Q: What does PBE give for a slab cut parallel to the (110) plane of NTi (approximately 8 Å thick, with Ta on the outermost Ti sites)?
A: The work function is 4.06 eV.

Q: What does r²SCAN give for the (001) surface of FeMoSi2 in P21 (9.4 Å film) (remark: doubtful)?
A: The work function is 3.84 eV.

Task: estimate the r²SCAN result for CoNiSi2(010) surface in Pmn21, orthorhombic (15.6 Å thin film).
Answer: work function 5.01 eV

Q: What does PBEsol give for the (11-20) surface of Sc3AlN4 in R-3m (4.7 Å film)?
A: The work function is 3.46 eV.

Q: What does r²SCAN give for GeRh(001) surface in Pnma, orthorhombic (6.5 Å thin film)?
A: The work function is 4.72 eV.

Q: What does WC give for AgCu(11-20) surface in R-3m, rhombohedral (5.5 Å thin film)?
A: The work function is 4.16 eV.

Q: What does vdW-DF-cx give for an atomically thin sheet of GeSb2Zn in P-4m2, tetragonal (3 layers thick)?
A: The work function is 4.34 eV.

Task: estimate the r²SCAN result for orthorhombic Ag3Sn(100) surface (7.2 Å thin film).
Answer: work function 4.46 eV

Task: estimate the LDA result for AlCo(11-20) surface in P-6m2, hexagonal (4.1 Å thin film).
Answer: work function 4.09 eV

Q: What does PBE give for GeNi2Si(010) surface in Pmc21, orthorhombic (16.8 Å thin film)?
A: The work function is 4.17 eV.

Task: estimate the PBEsol result for the (100) surface of NbWMo in Fmm2 (7.9 Å film).
Answer: work function 4.14 eV

Q: What does PBE give for NiAs-type FeSe(11-20) surface (7.7 Å thin film)?
A: The work function is 5.18 eV.
In the lab, FeSe (P4/nmm) shows a work function of 5.05 eV (on the (001) face, by laser photoemission, on a cleaved crystal).

Task: estimate the PW91 result for CrB-type NiZr(110) surface (12.5 Å thin film).
Answer: work function 2.30 eV

Task: estimate the r²SCAN result for an atomically thin sheet of HfSTe (remark: doubtful).
Answer: work function 4.67 eV

Task: estimate the LDA result for CN2NbTa2(010) surface in Amm2, orthorhombic (4.6 Å thin film).
Answer: work function 4.63 eV

Q: What does PBEsol give for the (110) surface of Ag in Fm-3m (10.0 Å film)?
A: The work function is 4.31 eV.
In the lab, it shows a work function of 4.5 eV (single crystal, (110) face).

Q: What does PBEsol+SOC give for a slab cut parallel to the (001) plane of MoW (approximately 13 Å thick, {110} in cubic notation, with niobium replacing the outermost molybdenum)?
A: The work function is 4.70 eV.

Task: estimate the vdW-DF-C09 result for hexagonal close-packed Ir(0001) surface (20.0 Å thin film).
Answer: work function 5.32 eV
Measurements on Ir (fcc, Fm-3m) find a work function of 5.27 eV (298 K).

Task: estimate the r²SCAN result for the (010) surface of AuCuSn2 in Imm2 (10.7 Å film).
Answer: work function 4.57 eV

Task: estimate the LDA result for arsenic substituting for selenium (6-fold site) in a sheet of SSb4Se2Te3 (substituted fraction x = 1/4) (remark: doubtful).
Answer: work function 5.30 eV

Task: estimate the LDA result for CoGeNiSi(100) surface in P21, monoclinic (9.0 Å thin film).
Answer: work function 4.75 eV

Task: estimate the PBE result for a slab cut parallel to the (001) plane of Ge2Ti (approximately 11 Å thick, with Si on the outermost Ti sites).
Answer: work function 4.65 eV

Q: What does LDA give for AlPdScZn(110) surface in F-43m, cubic (6.8 Å thin film)?
A: The work function is 3.84 eV.

Q: What does PBE give for the (11-20) surface of NbMoN2 in P63/mmc (7.3 Å film)?
A: The work function is 3.82 eV.